Calculated properties

| compound | space group | functional | result | experimental value |
|---|---|---|---|---|
| tetragonal MgZn4Te5 | I-4 | r2SCAN, quasi-harmonic to first order | mean linear thermal expansion at 300 K by r2SCAN 8.4 10⁻⁶/K; mean linear thermal expansion from 300 to 1000 K by r2SCAN 8.8 10⁻⁶/K; mean Grüneisen parameter at 300 K by r2SCAN 0.87; thermal pressure coefficient at 300 K by r2SCAN 1.16 MPa/K | - |
| orthorhombic LaGaOSe2 | Pca2_1 | r2SCAN, quasi-harmonic to first order | mean linear thermal expansion at 300 K by r2SCAN 10.4 10⁻⁶/K; mean linear thermal expansion from 300 to 1000 K by r2SCAN 10.9 10⁻⁶/K; mean Grüneisen parameter at 300 K by r2SCAN 0.99; thermal pressure coefficient at 300 K by r2SCAN 1.71 MPa/K | - |
| WNi6Al | P4/mmm | r2SCAN, quasi-harmonic to first order | mean linear thermal expansion at 300 K by r2SCAN 9.46 10⁻⁶/K; mean linear thermal expansion from 300 to 1000 K by r2SCAN 10.2 10⁻⁶/K; mean Grüneisen parameter at 300 K by r2SCAN 1.88; thermal pressure coefficient at 300 K by r2SCAN 6.40 MPa/K | - |
| triclinic Hf3SnO8 | P1 | r2SCAN, quasi-harmonic to first order | mean linear thermal expansion at 300 K by r2SCAN 5.3 10⁻⁶/K; mean linear thermal expansion from 300 to 1000 K by r2SCAN 6.5 10⁻⁶/K; mean Grüneisen parameter at 300 K by r2SCAN 1.25; thermal pressure coefficient at 300 K by r2SCAN 3.34 MPa/K; thermal expansion along a at 300 K by r2SCAN 3.9 10⁻⁶/K; thermal expansion along b at 300 K by r2SCAN -0.5 10⁻⁶/K | Hf3SnO8 (alloy, Pbcn): linear thermal expansion coefficient 4 10⁻⁶/K (303 to 1073 K, approximate mean over 30 to 800 degC) |
| V2GaC MAX phase | - | r2SCAN, quasi-harmonic to first order | mean linear thermal expansion at 300 K by r2SCAN 7.5 10⁻⁶/K; mean linear thermal expansion from 300 to 1000 K by r2SCAN 8.66 10⁻⁶/K; mean Grüneisen parameter at 300 K by r2SCAN 1.47; thermal pressure coefficient at 300 K by r2SCAN 4.11 MPa/K | - |
| YMgCo2Ni2 | Imm2 | r2SCAN, quasi-harmonic to first order | mean linear thermal expansion at 300 K by r2SCAN 11.7 10⁻⁶/K; mean linear thermal expansion from 300 to 1000 K by r2SCAN 12.2 10⁻⁶/K; mean Grüneisen parameter at 300 K by r2SCAN 1.49; thermal pressure coefficient at 300 K by r2SCAN 4.08 MPa/K | - |
| trigonal NaSrCu | P-3m1 | r2SCAN, quasi-harmonic to first order | mean linear thermal expansion at 300 K by r2SCAN 26.0 10⁻⁶/K; mean Grüneisen parameter at 300 K by r2SCAN 0.79; thermal pressure coefficient at 300 K by r2SCAN 0.91 MPa/K | - |
| Sc3AlSi2 | Immm | r2SCAN, quasi-harmonic to first order | mean linear thermal expansion at 300 K by r2SCAN 10.4 10⁻⁶/K; mean linear thermal expansion from 300 to 1000 K by r2SCAN 11.4 10⁻⁶/K; mean Grüneisen parameter at 300 K by r2SCAN 1.472; thermal pressure coefficient at 300 K by r2SCAN 2.94 MPa/K | - |
| Ti4GeSi3 | P21/m | r2SCAN, quasi-harmonic to first order | mean linear thermal expansion at 300 K by r2SCAN 8.5 10⁻⁶/K; mean linear thermal expansion from 300 to 1000 K by r2SCAN 9.61 10⁻⁶/K; mean Grüneisen parameter at 300 K by r2SCAN 1.57; thermal pressure coefficient at 300 K by r2SCAN 3.73 MPa/K | - |
| KAlTe2 | I4/mcm | r2SCAN, quasi-harmonic to first order | mean linear thermal expansion at 300 K by r2SCAN 26.4 10⁻⁶/K; mean Grüneisen parameter at 300 K by r2SCAN 1.32; thermal pressure coefficient at 300 K by r2SCAN 1.58 MPa/K | - |
| monoclinic Zr4GeSi3 | P2_1/m | r2SCAN, quasi-harmonic to first order | mean linear thermal expansion at 300 K by r2SCAN 7.9 10⁻⁶/K; mean linear thermal expansion from 300 to 1000 K by r2SCAN 8.58 10⁻⁶/K; mean Grüneisen parameter at 300 K by r2SCAN 1.62; thermal pressure coefficient at 300 K by r2SCAN 3.35 MPa/K | - |
| rhombohedral CdGa4As4S | R3m | r2SCAN, quasi-harmonic to first order | mean linear thermal expansion at 300 K by r2SCAN 6.1 10⁻⁶/K; mean linear thermal expansion from 300 to 1000 K by r2SCAN 6.7 10⁻⁶/K; mean Grüneisen parameter at 300 K by r2SCAN 0.76; thermal pressure coefficient at 300 K by r2SCAN 1.26 MPa/K | - |
| monoclinic Ag3ZnF6 | P2_1/c | r2SCAN, quasi-harmonic to first order | mean linear thermal expansion at 300 K by r2SCAN 13.9 10⁻⁶/K; mean linear thermal expansion from 300 to 1000 K by r2SCAN 15.1 10⁻⁶/K; mean Grüneisen parameter at 300 K by r2SCAN 1.02; thermal pressure coefficient at 300 K by r2SCAN 2.89 MPa/K | - |
| hexagonal CuSb | P6_3/mmc | r2SCAN, quasi-harmonic to first order | mean linear thermal expansion at 300 K by r2SCAN 17.02 10⁻⁶/K; mean linear thermal expansion from 300 to 1000 K by r2SCAN 17.5 10⁻⁶/K; mean Grüneisen parameter at 300 K by r2SCAN 2.20; thermal pressure coefficient at 300 K by r2SCAN 4.63 MPa/K | - |
| tetragonal AgZn2AlTe4 | I-42m | r2SCAN, quasi-harmonic to first order | mean linear thermal expansion at 300 K by r2SCAN 8.7 10⁻⁶/K; mean linear thermal expansion from 300 to 1000 K by r2SCAN 9.1 10⁻⁶/K; mean Grüneisen parameter at 300 K by r2SCAN 0.94; thermal pressure coefficient at 300 K by r2SCAN 1.25 MPa/K | - |
| CuInTe2 | I-42d | r2SCAN, quasi-harmonic to first order | mean linear thermal expansion at 300 K by r2SCAN 9.9 10⁻⁶/K; mean linear thermal expansion from 300 to 1000 K by r2SCAN 10.3 10⁻⁶/K; mean Grüneisen parameter at 300 K by r2SCAN 1.09; thermal pressure coefficient at 300 K by r2SCAN 1.44 MPa/K | linear thermal expansion coefficient 7.1 10⁻⁶/K (chalcopyrite, 300 K) |
| monoclinic Nb10C7 | C2/m | r2SCAN, quasi-harmonic to first order | mean linear thermal expansion at 300 K by r2SCAN 4.8 10⁻⁶/K; mean linear thermal expansion from 300 to 1000 K by r2SCAN 5.73 10⁻⁶/K; mean Grüneisen parameter at 300 K by r2SCAN 1.36; thermal pressure coefficient at 300 K by r2SCAN 3.31 MPa/K | - |
| orthorhombic InGaS3 | Cmc2_1 | r2SCAN+rVV10, quasi-harmonic to first order | mean linear thermal expansion at 300 K by r2SCAN 9.8 10⁻⁶/K; mean linear thermal expansion from 300 to 1000 K by r2SCAN 10.4 10⁻⁶/K; mean Grüneisen parameter at 300 K by r2SCAN 0.55; thermal pressure coefficient at 300 K by r2SCAN 0.92 MPa/K | - |
| tetragonal La2MnPd9 | P4/mmm | r2SCAN, quasi-harmonic to first order | mean linear thermal expansion at 300 K by r2SCAN 14.97 10⁻⁶/K; mean linear thermal expansion from 300 to 1000 K by r2SCAN 15.3 10⁻⁶/K; mean Grüneisen parameter at 300 K by r2SCAN 2.40; thermal pressure coefficient at 300 K by r2SCAN 5.62 MPa/K | - |
| Cu3SbSe4 | I-42m | r2SCAN, quasi-harmonic to first order | mean linear thermal expansion at 300 K by r2SCAN 11.0 10⁻⁶/K; mean linear thermal expansion from 300 to 1000 K by r2SCAN 11.8 10⁻⁶/K; mean Grüneisen parameter at 300 K by r2SCAN 1.19; thermal pressure coefficient at 300 K by r2SCAN 2.10 MPa/K | linear thermal expansion coefficient 12.4 10⁻⁶/K (300 K) |
| tetragonal Sm5Ir2Tl | I4/mcm | r2SCAN, quasi-harmonic to first order | mean linear thermal expansion at 300 K by r2SCAN 13.6 10⁻⁶/K; mean linear thermal expansion from 300 to 1000 K by r2SCAN 13.9 10⁻⁶/K; mean Grüneisen parameter at 300 K by r2SCAN 1.46; thermal pressure coefficient at 300 K by r2SCAN 2.27 MPa/K | - |
| Al | - | r2SCAN, quasi-harmonic to first order | mean linear thermal expansion at 300 K by r2SCAN 17.05 10⁻⁶/K; mean linear thermal expansion from 300 to 1000 K by r2SCAN 18.5 10⁻⁶/K; mean Grüneisen parameter at 300 K by r2SCAN 1.94; thermal pressure coefficient at 300 K by r2SCAN 4.56 MPa/K | linear thermal expansion coefficient 24 10⁻⁶/K (fibre), Grüneisen parameter 2.1 (from cV/beta extrapolated to 0 K) |
| cubic Mg6Ni16Ge7 | Fm-3m | r2SCAN, quasi-harmonic to first order | mean linear thermal expansion at 300 K by r2SCAN 12.7 10⁻⁶/K; mean linear thermal expansion from 300 to 1000 K by r2SCAN 13.6 10⁻⁶/K; mean Grüneisen parameter at 300 K by r2SCAN 1.84; thermal pressure coefficient at 300 K by r2SCAN 5.54 MPa/K | - |
| La2Ga2Pb3 | C2/m | r2SCAN, quasi-harmonic to first order | mean linear thermal expansion at 300 K by r2SCAN 16.05 10⁻⁶/K; mean linear thermal expansion from 300 to 1000 K by r2SCAN 16.4 10⁻⁶/K; mean Grüneisen parameter at 300 K by r2SCAN 1.65; thermal pressure coefficient at 300 K by r2SCAN 2.34 MPa/K | - |
| orthorhombic CuGeAsTe | Pca2_1 | r2SCAN+rVV10, quasi-harmonic to first order | mean linear thermal expansion at 300 K by r2SCAN 9.1 10⁻⁶/K; mean linear thermal expansion from 300 to 1000 K by r2SCAN 9.7 10⁻⁶/K; mean Grüneisen parameter at 300 K by r2SCAN 1.07; thermal pressure coefficient at 300 K by r2SCAN 1.76 MPa/K; thermal expansion along a at 300 K by r2SCAN 5.6 10⁻⁶/K; thermal expansion along b at 300 K by r2SCAN 11.5 10⁻⁶/K | - |
| cubic Laves phase YAl2 | - | r2SCAN, quasi-harmonic to first order | mean linear thermal expansion at 300 K by r2SCAN 10.66 10⁻⁶/K; mean linear thermal expansion from 300 to 1000 K by r2SCAN 11.4 10⁻⁶/K; mean Grüneisen parameter at 300 K by r2SCAN 1.41; thermal pressure coefficient at 300 K by r2SCAN 2.67 MPa/K | - |
| monoclinic SrYScTe4 | P2/m | r2SCAN, quasi-harmonic to first order | mean linear thermal expansion at 300 K by r2SCAN 13.4 10⁻⁶/K; mean linear thermal expansion from 300 to 1000 K by r2SCAN 13.7 10⁻⁶/K; mean Grüneisen parameter at 300 K by r2SCAN 1.161; thermal pressure coefficient at 300 K by r2SCAN 1.33 MPa/K | - |
| orthorhombic CaZn2O3 | Cmc2_1 | r2SCAN, quasi-harmonic to first order | mean linear thermal expansion at 300 K by r2SCAN 4.9 10⁻⁶/K; mean linear thermal expansion from 300 to 1000 K by r2SCAN 6.4 10⁻⁶/K; mean Grüneisen parameter at 300 K by r2SCAN 0.66; thermal pressure coefficient at 300 K by r2SCAN 1.68 MPa/K; thermal expansion along a at 300 K by r2SCAN 1.3 10⁻⁶/K; thermal expansion along b at 300 K by r2SCAN -2.1 10⁻⁶/K | - |
| orthorhombic HfTiN | Cmmm | r2SCAN, quasi-harmonic to first order | mean linear thermal expansion at 300 K by r2SCAN 6.2 10⁻⁶/K; mean linear thermal expansion from 300 to 1000 K by r2SCAN 7.25 10⁻⁶/K; mean Grüneisen parameter at 300 K by r2SCAN 1.51; thermal pressure coefficient at 300 K by r2SCAN 3.74 MPa/K | - |
| TiCoNi2 | Amm2 | r2SCAN, quasi-harmonic to first order | mean linear thermal expansion at 300 K by r2SCAN 10.2 10⁻⁶/K; mean linear thermal expansion from 300 to 1000 K by r2SCAN 10.9 10⁻⁶/K; mean Grüneisen parameter at 300 K by r2SCAN 1.81; thermal pressure coefficient at 300 K by r2SCAN 6.02 MPa/K | - |
| BaLaCuO2(BO3) | P4bm | r2SCAN, quasi-harmonic to first order | mean linear thermal expansion at 300 K by r2SCAN 12.2 10⁻⁶/K; mean linear thermal expansion from 300 to 1000 K by r2SCAN 13.4 10⁻⁶/K; mean Grüneisen parameter at 300 K by r2SCAN 1.66; thermal pressure coefficient at 300 K by r2SCAN 4.02 MPa/K | - |
| monoclinic Sc2Ti2N3 | C2/m | r2SCAN, quasi-harmonic to first order | mean linear thermal expansion at 300 K by r2SCAN 6.5 10⁻⁶/K; mean linear thermal expansion from 300 to 1000 K by r2SCAN 8.0 10⁻⁶/K; mean Grüneisen parameter at 300 K by r2SCAN 1.36; thermal pressure coefficient at 300 K by r2SCAN 3.59 MPa/K | - |